According to optB88-vdW, lithium iodide (Fm3̄m, no. 225) (remark: without LO-TO splitting) has a highest optical phonon frequency at Γ of 136 cm^-1. Experimentally, LiI (Fm-3m) has a highest zone-centre phonon of 144 cm⁻¹ (film, far-infrared transmission). According to r2SCAN, CePd₂Ge₂ (I4/mmm, no. 139) (remark: without LO-TO splitting) has a highest optical phonon frequency at Γ of 235 cm^-1.